Computed values

Within DFT (PBEsol), rubidium magnesium fluoride (RbMgF₃) (Pm3̄m, No. 221) (constrained to the KMgF₃ lattice) is found to have a bulk modulus of 92 GPa. HfWO₅ (Pmc2₁, No. 26) was studied in DFT (PBEsol), where its mass per unit volume equals 5.478 g cm⁻³, its mean nearest-neighbour distance equals 1.869 Å, its a-axis length equals 3.763 Å, its b-axis lattice constant equals 6.219 Å, its lattice parameter c equals 11.46 Å and its average Hf-site bond length (5 nearest neighbors) equals 2.020 Å. TaWTe₄ (P6̄m2, No. 187) (biaxially strained by -3% in the (0001) plane, cell otherwise fixed) was studied in rev-vdW-DF2 (remark: doubtful), where its E_strained − E_unstrained equals 24.21 meV atom⁻¹. Within DFT (PBE), zinc metastannate (ZnSnO₃) (C2/m, No. 12) is found to have a theoretical minimum direct band gap of 0.801 eV. In experiments on ZnSnO3 (R-3), the band gap is 3.7 eV (powder, optical absorption). A 2D sheet of SnSeTe (constrained to the ZrSeTe lattice) was studied in DFT (PBEsol), where its average DOS within approximately ±0.2 eV of the Fermi level equals 0.417 states/eV per atom. LaPb₃ (Pm3̄m, No. 221) (constrained to the LaIn₃ lattice) was studied in DFT (LDA), where its average DOS within approximately ±0.2 eV of the Fermi level equals 0.607 states/eV per atom. Within DFT (r2SCAN), rock salt scandium arsenide (Fm3̄m, No. 225) is found to have a bulk modulus of 92 GPa. Within MACE-MPA-0 (machine-learned potential), Sr2AlBiO6 (P4/mmm) is found to have a second-order elastic constant C44 of 78.15 GPa.